Calculated properties

- PtGa<sub>3</sub>(NO<sub>2</sub>)<sub>4</sub>(NO<sub>3</sub>)<sub>16</sub> [C2, No. 5], (010) surface: r²SCAN+rVV10 (remark: perhaps lowered by a distortion) surface energy 0.16 J/m²
- LaPd<sub>2</sub>GaSi [P4/nmm, No. 129]: r2SCAN atomic volume 18.9 Å3/atom
- Ta<sub>2</sub>V<sub>3</sub>Si [P6<sub>3</sub>/mmc, No. 194], (21-30) surface: PBEsol surface energy 2.94 J/m²
- TiCoRh<sub>2</sub> [P4/mmm, No. 123], without spin polarization: r2SCAN density 9.75 g cm⁻³, E<sub>coh</sub> 5.23 eV per atom, density of states at the Fermi level 1.627 per eV per atom
- orthorhombic AgTaO<sub>3</sub> [Cmcm, No. 63]: derived from a search for surface states (r²SCAN) (remark: may differ on a face or cut of like energy) semilocal E<sub>g</sub>(surface)/E<sub>g</sub>(bulk) 85 %
- Sr<sub>3</sub>V<sub>2</sub>O<sub>8</sub> [R-3m, No. 166], (10-11) surface: r2SCAN r2SCAN E<sub>ads</sub>(CH<sub>4</sub>, molecular) -0.15 eV
- Zn<sub>2</sub>GeS<sub>4</sub> [I-42m, No. 121]: HSE06 atomic volume 21.7 Å3/atom
- NdPdPt2B [P4mm]: r2SCAN (remark: 4f levels left out) theoretical energy gap 0.00 eV
- Zn3In2O6 [P1]: r2SCAN rigidity modulus 46 GPa, Young's modulus (Y) 124 GPa
- KBaVO<sub>4</sub> [Pnma, No. 62]: r2SCAN heat of formation -2.88 eV per atom
- LaIr<sub>2</sub>Zn<sub>2</sub> [I4/mmm, No. 139]: r2SCAN atomic volume 19.0 Å3/atom
- AgHg<sub>2</sub>BS<sub>4</sub> [Pmn2<sub>1</sub>, No. 31], (110) surface: r2SCAN surface energy 0.19 J/m²
- Y<sub>2</sub>Sc<sub>6</sub>O [I4/mmm, No. 139]: r2SCAN (remark: the magnetic order is undecided) magnetic moment 0.00 Bohr magnetons per atom
- Sc<sub>3</sub>MgAl [Cmcm, No. 63]: r²SCAN+rVV10 heat of formation -0.23 eV per atom
- ThCoSn [P-62m, No. 189]: r2SCAN density 10.80 g cm⁻³, energy above the lowest-energy combination of other phases -3 meV per atom, E<sub>coh</sub> 5.08 eV per atom, density of states at the Fermi level 0.27 per eV per atom
- beta-Nb2C [P-31m], dilute Bi solute: r2SCAN solution energy of Bi 4.56 eV, solution energy of Bi at the solubility limit 4.56 eV, relaxation volume of the Bi solute 6.6 Å^3
- YInTe<sub>2</sub> [R-3m, No. 166]: r²SCAN+rVV10 atomic volume 33.4 Å3/atom
- Fe<sub>2</sub>RhPt<sub>4</sub>Cu [P4mm, No. 99]: r2SCAN heat of formation -0.23 eV per atom
- Ti<sub>3</sub>SnO<sub>8</sub> [P2/m, No. 10]: r2SCAN self-trapping energy E<sub>ST</sub> of a hole 0.17 eV, position of the hole polaron level relative to the valence band edge 1.16 eV
- dehydrated dioptase (CuSiO<sub>3</sub>), (10-11) surface: r²SCAN+U+rVV10 valence band maximum below the vacuum level 6.97 eV
- C40 NbSi<sub>2</sub>: r²SCAN+rVV10 elongation of the Wulff polyhedron 1.08, flatness of the equilibrium crystal shape 1, average surface energy of the equilibrium crystal shape 2.273 J/m², formation energy E<sub>f</sub> of 5 nm NPs -0.304 eV per atom, Wulff shape sphericity Ψ 0.96
- Li2Sn2S3 [C2/m]: r²SCAN+rVV10 density 3.87 g cm⁻³, energy above the lowest-energy combination of other phases 45 meV per atom, E<sub>coh</sub> 3.67 eV per atom
- ScTaN<sub>2</sub> [P6<sub>3</sub>/mmc, No. 194], (10-11) surface: r2SCAN surface energy 2.56 J/m²
- α-SnO [P4/nmm, No. 129]: HSE06 theoretical lowest direct bandgap 2.69 eV, density 6.17 g cm⁻³ [measured: smallest direct gap = 2.5 eV, density = 6.446 g/cm³ (tetragonal, 273 K)]
- AgGaTe2 [I-42d], no spin: r²SCAN+rVV10 density 5.96 g cm⁻³, E<sub>coh</sub> 3.10 eV per atom [measured: AgGaTe2 (I-42d): cohesive energy = 2.81 eV per atom (heat of atomization); AgGaTe2 (chalcopyrite, I-42d): density = 6.05 g/cm³ (X-ray)]
- MgAl<sub>2</sub>O<sub>4</sub> spinel [Fd-3m, No. 227]: HSE06 (remark: without LO-TO splitting) top zone-centre optical mode 774 1/cm [measured: highest zone-centre phonon = 768 cm⁻¹ (cubic spinel, single crystal, confocal Raman)]
- RbBiSiS<sub>4</sub> [P2<sub>1</sub>/c, No. 14]: G0W0 from r²SCAN (with r²SCAN's spin-orbit coupling added) theoretical G0W0+SOC direct band gap 2.95 eV, theoretical difference between the direct and fundamental band gaps (G0W0+SOC) 0.12 eV
- Hf3Sb [I-4], (110) surface: r2SCAN WF 3.56 eV
- Tb<sub>2</sub>Pt<sub>12</sub>Si<sub>7</sub> [P-3, No. 147]: r2SCAN atomic volume 15.8 Å3/atom
- SrTeO<sub>4</sub> [Pbcn, No. 60]: r2SCAN elongation of the Wulff polyhedron 1.01, flatness of the equilibrium crystal shape 1.156, dominant facet family's share of the equilibrium crystal shape (ECS) area 38 %, average surface energy of the equilibrium crystal shape 0.70 J/m², formation energy E<sub>f</sub> of 5 nm NPs -1.875 eV per atom, Wulff shape sphericity Ψ 0.92
- Pd6Ag5Sb [Pmmm], (001) surface: r2SCAN surface energy 1.19 J/m²
- KSnO<sub>2</sub> [P-1, No. 2]: r²SCAN+rVV10 magnetic moment 0.00 Bohr magnetons per atom